Computed values

Hf2ZrCN2 (#42)
functional: GGA-PBEsol
electronic density of states near the Fermi level (within about 0.4 eV): 0.230 states/eV per atom

MnCo4Ni3 (#115), copper on the nickel site (Cu_Ni) (next to 8 Co, 2 Mn and 2 Ni), 8.33% Cu-doped
functional: GGA-PBE
electronic density of states near the Fermi level (within about 0.4 eV): 1.197 states/eV per atom
spin polarisation near the Fermi level: -42.19 %
total spin moment m_s of the cell: 45.19 μB
maximum local spin moment: 3.075 μB

LiSc2Ga2 (#127), hafnium on the scandium site (Hf_Sc), 1 out of 12
functional: GGA-PBEsol
electronic density of states near the Fermi level (within about 0.4 eV): 0.729 states/eV per atom

In2Ga3AlSbAs5 (#8)
functional: HSE
remark: doubtful: it includes the strain energy of another functional's geometry
ΔH_mix relative to In2Ga3AlAs6 (Cm) and In2Ga3AlSb6 (Cm): 30.43 meV/atom

lead dibromide (PbBr2) (#186)
functional: HSE06@PBE
theoretical minimum direct band gap: 3.307 eV
experimental value: PbBr2 (Pnma): optical gap = 3.93 eV (8 K, two-photon excitation spectroscopy)

CaF2 (Fm-3m), neutral Ca interstitial, 24-atom cell, F-rich
functional: GGA-PBEsol
remark: doubtful: it includes the strain energy of another functional's geometry
energy of formation: 16.96 eV

A15 niobium stannide
functional: MACE-MPA-0 (machine-learned potential)
mean atomic volume: 19.0 Å³/atom
experimental value: volume = 18.42 Å³/atom (diffraction)

ordered Sn0.125Si0.875 (#156), neutral silicon vacancy defect (Vac_Si) (site 7 of 7), 32-site supercell
functional: DFT-LDA
electronic density of states near the Fermi level (within about 0.4 eV): 0.185 states/eV per atom